DFT results

- AlGaPSb (Pmm2): HSE06@PBE (remark: doubtful: the step to a band edge, which was taken from another method's bands, may not hold here) calculated smallest direct gap 0.925 eV
- tungsten(IV) sulfide (WS2) (P6_3/mmc), (0001) plane strained biaxially by +3%, remaining dimensions unchanged: PBE+D3(BJ) calculated smallest direct gap 1.476 eV [experiment: WS2 (P63/mmc): smallest direct gap 1.97 eV (roughly, as the A exciton's energy, at an unstated temperature, by spectroscopic ellipsometry, on exfoliated multilayer flakes)]
- CsLiH4SO5 (Cm), -1.5% biaxial strain in the (001) plane: HSE06@PBE calculated smallest direct gap 6.342 eV
- Mo2S3Se (P3m1): HSE06@PBE calculated smallest direct gap 1.763 eV
- O4SiSn (Cmmm), at the lattice parameters of TiSiO4: GLLB-SC calculated smallest direct gap 5.658 eV
- HfS4Ti (P-3m1), biaxially strained by +2% in the (0001) plane: GW (G0W0 from PBE) calculated smallest direct gap 1.464 eV
- stannite CZGeSe, pressurized to 4 GPa: PBE0 calculated smallest direct gap 1.677 eV [experiment: Cu2ZnGeSe4 (I-4) at ambient pressure: band gap 1.38 eV (powder, diffuse reflectance)]
- MoSe2Te2W (P3m1): r²SCAN (remark: doubtful: the gap is so narrow that the bands may be crossed or inverted) calculated smallest direct gap 0.432 eV
- Cl2KNa (R-3m): GW (G0W0 from PBE) calculated smallest direct gap 7.753 eV
- Ba3O9Ti2Zr (Cmmm): PBEsol calculated smallest direct gap 2.100 eV
- SnSi2Ge3 (Cc), +1.5% biaxial strain in the (001) plane, other dimensions held: HSE06@PBE calculated smallest direct gap 0.763 eV
- Ge2Sc2S2Te3 (Cm), at 3 GPa: HSE06 calculated smallest direct gap 0.988 eV